DFT results

Compound; Symmetry; Case; observed; Functional; Remark; Result
PdAu₄Be₅; P4/mmm, #123; -; -; r²SCAN; -; net spin moment 0.00 μB per atom
Zr₃TiTa₁₆N₂₄; P312, #149; (112̄1) surface plane; -; r²SCAN; -; surface energy γ 2.50 J m⁻²
AgGaGeSiP₄; I4̄, #82; -; -; r²SCAN; -; cell volume per atom 20.1 Å³ per atom
Cs₄K₂Ti₂O₇; P2₁/c, #14; temperature: 300; -; r²SCAN; -; "lattice thermal conductivity along the most conductive direction at 300 K (BTE, r2SCAN) 0.61 W/m·K; isotopically pure average lattice thermal conductivity at 300 K (r2SCAN, BTE) 0.58 W/m·K; Γ_4ph/Γ_total of heat-carrying phonons at 300 K (r2SCAN, BTE) 17.9 %; Λ50 at 300 K (phonon BTE, r2SCAN) 9.0 nm; lattice contribution to the thermal conductivity along a at 300 K (Boltzmann transport, r2SCAN functional) 0.59 W/m·K; lattice thermal conductivity along the b axis at 300 K (BTE, r2SCAN) 0.61 W/m·K"
NaNi₂O₄; P2/m, #10; -; -; r2SCAN+U; the magnetic order is undecided; "largest atomic magnetic moment 0.97 Bohr magnetons; magnetic polarization J 0.15 T; energy of the lowest non-ferromagnetic order relative to the ferromagnetic state 0.0 meV per magnetic atom"
β-GeBr₄; -; -; -; r2SCAN+rVV10; -; net spin moment 0.00 μB per atom
MgNiP2O7; C2; -; -; r2SCAN+U; -; calculated bandgap 4.44 eV
NiNb₈PTe₈; C2/m, #12; -; -; r2SCAN+rVV10, from the Fermi surface; -; average Drude plasma frequency 1.46 eV
V(OH)F; R3m; -; -; HSE06; -; calculated bandgap 3.16 eV
PtTl₂; Fm3̄m, #225; -; -; r²SCAN; -; ΔEf -0.12 eV/atom
Bi₂O₃; Pnma, #62; -; Bi2O3 (P-421c): volume = 16.88 Å³/atom (diffraction); r2SCAN+rVV10; -; cell volume per atom 17.4 Å³ per atom
Be₂ScTaO₆; R3̄, #148; -; -; r2SCAN, at 300 K with vibrations; -; mean atomic volume at T = 300 K (r²SCAN, lattice vibrations included) 10.10 Å³ per atom
PbPtO2; Cmcm; -; -; r²SCAN; -; net spin moment 0.00 μB per atom
YScTe₂; Pmma, #51; -; -; r²SCAN; -; "density 5.82 g/cc; cohesive energy 4.60 eV/atom; total density of states (TDOS) at EF 0.643 per eV per atom"
wurtzite SiC; -; -; electronic permittivity = 6.51 (in the basal plane, long-wavelength limit of Cauchy fit to measured indices); r2SCANh; -; "ε∞ 6.40; frequency of the lowest Γ-point optical mode 273 cm^-1; highest Γ-point phonon frequency including LO–TO splitting 994 cm^-1"
PtSe; P42/mmc; temperature: 300; -; r²SCAN; -; c-axis lattice thermal conductivity at 300 K from the Boltzmann transport equation with r2SCAN 34.42 W/m·K
Mg2Ga2(CN2)5; P-1; -; -; r2SCANh; -; "calculated minimum direct band gap 4.09 eV; calculated Eg (with SOC) 3.83 eV; density 2.76 g/cc; E_compound − E_competing phases 168 meV atom⁻¹"
SmB3O6; C2/c; -; volume = 10.00 Å³/atom (diffraction); r²SCAN; -; cell volume per atom 9.9 Å³ per atom
CuTiO3; Cc; -; -; r2SCAN+U, with HSE06's ε∞; -; ε(0) 25.3
Li2Sr2Ca2Ge2Te4Se3; R-3m; -; -; r2SCAN+rVV10; -; "density 4.54 g/cc; E_compound − E_competing phases 73 meV atom⁻¹; cohesive energy 3.92 eV/atom; total density of states (TDOS) at EF 0.08 per eV per atom"
HgAs₂; P3̄m1, #164; -; -; HSE06; -; calculated minimum direct band gap 1.57 eV
SiO₂; R32, #155; -; SiO2 (hexagonal): density = 2650 kg/m³ (298 K); r²SCAN; -; "density 2.10 g/cc; E_compound − E_competing phases 40 meV atom⁻¹"
InGa3N4; Cmc21; -; -; an optimally tuned hybrid (PBE-based); -; "tuned amount of Fock exchange in the short range 19.3 %; Wannier function spread (tuning orbital) 2.06 Å²"
ThAl₃C₃; P6₃/mmc, #194; -; -; r²SCAN; -; ΔEf -0.33 eV/atom